At the DFT (r2SCAN) level, Rb2K2Cr2O5 (space group P2_1/c, no. 14) shows a largest spin moment on one atom of 2.900 μB.

According to DFT (LDA), Sr2ZrNbO6 (space group Pmm2) has a density of states within about 0.2 eV of the Fermi level of 0.212 states/eV per atom.

In the lab, CdSe (F-43m) shows a band gap of 1.67 eV (zincblende). According to PBE+U, sphalerite-type cadmium(II) selenide has a theoretical band gap of 0.5 eV.

As measured, unstrained MgF2 (P42/mnm) has a band gap of 12.2 eV. At the hybrid DFT (HSE06) level, sellaite (magnesium difluoride) (+0.8% axial strain in the [110] direction) shows a theoretical smallest direct gap of 9.124 eV.

Measurements on SiC (R3m) find a volume of 10.33 Å³/atom (diffraction). According to Vashishta (force field), 4H-SiC (space group P63mc) has a volume of 10 Å³/atom.

According to AM05, Mg3ZnGe2O8 (space group R-3m, no. 166) (remark: doubtful) has a hole mass (harmonic mean over directions) of 1.350 m_e.

At the DFT (PBEsol) level, Pd2TeSe3 (space group P21) (+0.5% uniaxial strain along [001]) shows a density of states within about 0.4 eV of the Fermi level of 0.562 states/eV per atom, an energy relative to the unstrained cell of 0.082 meV/atom and a uniaxial stress, positive in tension of 0.288 GPa.

According to DFT (PBEsol), Sn3Ge6Si (space group R3m, no. 160) ((0001) biaxial strain, ε = -1%) has a density of states within about 0.2 eV of the Fermi level of 0.055 states/eV per atom, an energy relative to the unstrained cell of 2.454 meV/atom and a mean in-plane stress, positive in tension of -1.395 GPa.